Computed values

1. Ge₂Bi₂Se₅ in P3̄m1, no. 164, nanosheet, 1-layer-thick film: DFT (LDA) calculated smallest direct gap 0.766 eV
2. In₂La₆CO in P4/mmm, no. 123: MACE-MPA-0 (machine-learned potential) elastic stiffness c44 31.86 GPa
3. MoWS₂Se₂ in P6̄m2, no. 187: GLLB-SC calculated largest spacing between adjacent energy levels near the Fermi level 0.740 eV, calculated occupied-unoccupied gap 0.740 eV; vs expt.: MoWS2Se2 (alloy, P63/mmc): optical gap 1.74 eV (nanostructure, UV-Vis absorbance)
4. wurtzite indium(III) nitride in P6₃mc, no. 186, C-on-N substitution, 1-in-18 replacement: r²SCAN+D3(BJ)-ATM (remark: doubtful: the moment doesn't fit the electron count, so bands are partly filled on this k-mesh) net spin magnetic moment per cell 0.870 μ_B, largest local spin magnetic moment μ_spin 0.234 μ_B
5. KCd4P3 in R-3m, neutral P vacancy (4-fold site), under -3% of biaxial strain in the (0001) plane, 32-atom cell, from the pure elements: DFT-PBE (remark: doubtful: it includes the strain energy of another functional's geometry) E_form 1.08 eV
6. Sn₅C₄Ge in R3m, no. 160: DFT (LDA) density of states N(E) averaged over approximately EF ± 0.2 eV 0.156 states/eV per atom
7. W₂VSi₆(0 0 1) surface in Fmmm, no. 69, 20.4 Å thick film: WC (remark: doubtful: it includes the strain energy of another functional's geometry) E_surf 2.58 J/m²
8. Ta₂Hf₆TeSSe₁₄, neutral Hf vacancy (site 4 of 4) in a sheet, 24-atom simulation cell, with respect to the elemental phases: PET-OMAD-S (machine-learned potential) E_form 5.34 eV
9. wurtzite magnesium selenide in P6₃mc, no. 186: DFT-r2SCAN ΔEf -1.48 eV per atom; vs expt.: MgSe (Fm-3m): formation enthalpy -293 kJ/mol, or -1.52 eV/atom (powder, tabulated experimental enthalpy)
10. Sb₂Se₂Te, Cl-on-Te substitution in a sheet, in-plane biaxial strain ε = +1.5%, substitution fraction 1/7: DFT-PBE a 4.209 Å, vertical distance between the top and bottom atoms 6.891 Å, mean dopant-site bond length (CN = 3) 2.964 Å, change in the in-plane area per atom 0.000 %
11. rock-salt ScN in Fm-3m, (110) surface, 4.7 Å film: DFT (LDA) density of states N(E) averaged over approximately EF ± 0.2 eV 0.299 states/eV per atom
12. lutetium nickel borocarbide in I4/mmm, no. 139: DFT-PBEsol density of states N(E) averaged over approximately EF ± 0.2 eV 0.508 states/eV per atom